Computed values

r²SCAN gives YAu3O3 [P1] an atomic volume of 14.8 Å³ per atom.

r2SCAN+rVV10 predicts that ZnSnSb2 (zinc tin antimonide) [F-43m] has an atomic volume of 31.0 Å³ per atom.

r2SCAN+U gives TiGeMoO6 [C2/m] a maximum local moment m_max of 0.73 μ_B, a saturation magnetic polarisation Js of 0.00 T and an energy by which FM order is favored over the best competing order of -151 meV per magnetic atom.

r2SCAN+U gives CuMgFeO4 [Imma] a crystallographic density Dx of 4.67 g/cc and an energy relative to the most stable decomposition products of 69 meV/atom.

r²SCAN gives pyrite-type zinc diselenide an atomic volume of 20.9 Å³ per atom.

r²SCAN predicts that a (211)-oriented surface of C15 ScFe2 has a surface energy γ of 2.10 J/m2.

r2SCAN+rVV10 gives Na2Mg(SO3)2·2H2O [P-1] a shear modulus of 18 GPa and an E-modulus of 46 GPa.

r²SCAN predicts that NaAlTe2 [C2] has an atomic volume of 37.9 Å³ per atom.

r²SCAN predicts that Th2NiP2 [P63/mmc] has a shear modulus of 70 GPa and an E-modulus of 179 GPa.

r2SCAN+U with spin-orbit coupling gives CrF3 [R-3c] a canting angle of 4.73 degrees and a weak ferromagnetic moment per magnetic atom of 0.243 μ_B.

r²SCAN predicts that InAlO [Pm] has an E_form of -1.77 eV per atom.

r2SCAN+U+rVV10 predicts that FeI3 (iron(III) iodide) [Fd-3m] has an atomic volume of 47.2 Å³ per atom.

r2SCAN+rVV10 predicts that Na2Cd12Se2S13 [P1] has a crystallographic density Dx of 4.57 g/cc, an energy relative to the most stable decomposition products of 31 meV/atom and a cohesive energy per atom of 2.96 eV per atom.

r²SCAN predicts that Fe2SiO4 (iron orthosilicate) [C2/m] has a shear modulus of 80.2 GPa and an E-modulus of 207 GPa. Experimentally, Fe2SiO4 (Pnma) has a Young's modulus of 141 GPa (296 K, from the bulk modulus and Poisson's ratio measured by Chung). Experimentally, Fe2SiO4 (fayalite, Pnma) has a shear modulus of 50 GPa.

r2SCAN+rVV10 gives ZrN2O5 [P-1] a crystallographic density Dx of 2.95 g/cc and a cohesive energy per atom of 5.25 eV per atom.

r2SCAN+rVV10 predicts that GaCrMoTe4 [P3] has an atomic volume of 27.8 Å³ per atom.

r²SCAN predicts that Ti3RuGa2Ge3 [Pnma] has a crystallographic density Dx of 7.13 g/cc, an energy relative to the most stable decomposition products of 163 meV/atom, a cohesive energy per atom of 4.61 eV per atom and a total DOS at the Fermi energy of 0.46 per eV per atom.

r²SCAN predicts that Mn4GeSe2 [C2/m] has a maximum local moment m_max of 4.06 μ_B, a saturation magnetic polarisation Js of 0.00 T and an energy by which FM order is favored over the best competing order of -313 meV per magnetic atom.

r2SCAN+rVV10 predicts that Ca5P3 [C2/m] has a calculated band gap Eg of 0.00 eV.

r²SCAN predicts that BaCrS2 [P4/nmm] has a transport spin polarization for the optimal current direction of 0.00 %, a maximum altermagnetic spin splitting of 0.00 eV and an avg. altermagnetic splitting ΔE_avg of 0.000 eV.

r²SCAN gives Ti4Cr2Sn2Ge3 [Ibam] a shear modulus of 75 GPa and an E-modulus of 183 GPa.

r²SCAN predicts that a (102)-oriented surface of TlNi2Te2 [I4/mmm] has a work function of 4.22 eV.

r²SCAN predicts that Mn2IrPd2Zn [P4/mmm] has a net magnetic moment μ of 0.06 μ_B/atom.

r²SCAN gives MgScGaHfO6 [R3] (no spin) a calculated lowest direct bandgap of 5.25 eV.

r2SCAN+rVV10 predicts that TaCO4 [I41/a] has a net magnetic moment μ of 0.00 μ_B/atom.

r2SCAN+rVV10 predicts that TiVO4(NO3) [Imm2] has an E_form of -1.96 eV per atom.

UppASD on a fit to orders in HSE06 predicts that SrRu2O6 [P-31m] has a T_N used for spin dynamics of 367 K, a highest magnon frequency at 300 K of 21.9 THz and a line width Δν of the topmost magnon mode at 300 K of 3.3 THz.

r²SCAN gives CuO (cupric oxide) [Cccm] a net magnetic moment μ of 0.00 μ_B/atom.

r²SCAN gives Ba2CaRuSb3 [P-1] a crystallographic density Dx of 5.53 g/cc, an energy relative to the most stable decomposition products of 107 meV/atom, a cohesive energy per atom of 3.79 eV per atom and a total DOS at the Fermi energy of 0.21 per eV per atom.

r2SCAN+rVV10 predicts that hexagonal nickel(II) telluride has an atomic volume of 18.1 Å³ per atom. When it is measured, the volume is 18.15 Å³/atom (diffraction).

r²SCAN gives MgSiO3 (magnesium metasilicate) [Pmma] an atomic volume of 11.1 Å³ per atom. Measurements on MgSiO3 (Pbca) find a volume of 10.43 Å³/atom (diffraction).

r2SCAN+DMFT at 600 K with a fixed double counting, paramagnetic gives MoMnC [P21/c] (double counting: fixed, bands: r2scan, kelvin: 600) a gap in the paramagnetic DMFT spectral function of 0.0 eV, a maximum single-axis long-lived local moment of the paramagnetic phase from DMFT of 1.00 μ_B and a largest equal-time local moment along one axis in DMFT of 2.21 μ_B.